Simulation summary

* rubidium indium bismuth iodide RbIn2BiI6 (R3): HSE06 theoretical band gap 2.49 eV
* indium gallium nitride In2GaN3 (P-3m1), under an applied pressure of 10 GPa: DD-r²SCANH theoretical band gap 1.99 eV
* silver gold oxide AgAuO2 (Pmmm): LDA DOS near EF (about ±0.2 eV) 0.451 states/eV per atom, mean magnitude of the group velocity on the Fermi surface 3.132 10⁵ m/s, direction-averaged Drude plasma frequency 3.134 eV, ρ0λ averaged over transport directions 17.47 10⁻¹⁶ Ω m²
* chalcopyrite CdSiP2, +2% biaxial strain parallel to (100): PBEsol strain energy per atom 5.897 meV/atom, mean in-plane normal stress in the tension-positive convention 2.221 GPa
* TiPtS2Se2 (C2/m): r2SCAN (remark: doubtful: the gap is so narrow that the bands may be inverted) reciprocal of the direction-averaged inverse hole effective mass 0.202 m_0
* Ta2CrRu intermetallic (Fm-3m): r2SCAN bulk modulus B0 260 GPa
* PdPtAuCu2 intermetallic (Cm): PBEsol volume 14.0 Å^3/atom
* Rb2NaAgTiSe4 (C222): r2SCAN theoretical band gap 1.69 eV
* Ni2Cu2Al intermetallic (I4/mmm), -1% biaxial strain parallel to (001): PBEsol (remark: without LO-TO splitting) top zone-centre optical mode 338 1/cm
* RbClF6 (R-3m): r²SCAN+D3(BJ)-ATM lowest optical phonon frequency at Γ (imaginary shown as negative) -42.10 1/cm, average high-frequency dielectric constant 2.421, direction-averaged n(0) 1.556, birefringence n∥ − n⊥ relative to the optic axis 0.032
* strontium zinc oxide SrZnO2 (P3_121): BEEF-vdW lowest optical phonon frequency at Γ (imaginary shown as negative) 29.32 1/cm
* GaGe2Sb (I-42d), under an applied pressure of 3 GPa: PBEsol lowest optical phonon frequency at Γ (imaginary shown as negative) 47.32 1/cm
* ordered Sn0.6Ge0.4S2 (P-3m1), -0.8% biaxial strain parallel to (0001): vdW-DF3-opt1 strain energy per atom 1.401 meV/atom, mean in-plane normal stress in the tension-positive convention -1.277 GPa
* TiNb5Sb2 (P-4m2): SG4 DOS near EF (about ±0.2 eV) 0.970 states/eV per atom
* Zn2HgSbI3 (Pm): PBEsol bulk modulus B0 16 GPa
* hexagonal close-packed Ni: LDA (VWN) theoretical band gap 0.00 eV [observed: Ni (Fm-3m): band gap = 0 eV (a metal, no gap)]
* Ag2CdSiS2Te2 (Fmm2): r2SCAN formation energy per atom -0.36 eV/atom
* Pt2CuAl intermetallic (Pmmm): r2SCAN λe-ph 0.158, electron mean free path λ (300 K) 29.32 nm
* lithium yttrium sulfide LiYS2 (I4_1/amd): r²SCAN+D3(BJ) (remark: without LO-TO splitting) top zone-centre optical mode 300 1/cm
* lithium indium telluride LiInTe2 (P3m1): PBEsol volume 29.1 Å^3/atom
* rocksaline MgMoN2, under an applied pressure of 12 GPa: r2SCAN isotropic shear modulus μ (Hill approximation) 230.3 GPa, aggregate Young's modulus Y (VRH) 556.4 GPa, elastic tensor component C11 654.5 GPa, elastic tensor component C12 203.3 GPa, elastic tensor component C13 130.0 GPa
* ordered ScSb0.2As0.8 (Immm): r2SCAN ρ 4.992 g/cc, average nearest-neighbor distance ⟨dNN⟩ 2.739 angstrom, lattice constant a 3.913 angstrom, unit cell dimension b 5.577 angstrom, lattice constant c 19.70 angstrom, As-site bond length averaged over the 6 nearest neighbours 2.762 angstrom
* indium selenide In2Se (P-3m1), -1% biaxial strain parallel to (11-20): HSE06 volume 27.7 Å^3/atom
* NiSn2 intermetallic (Fm-3m): r2SCAN (remark: without LO-TO splitting) top zone-centre optical mode 166 1/cm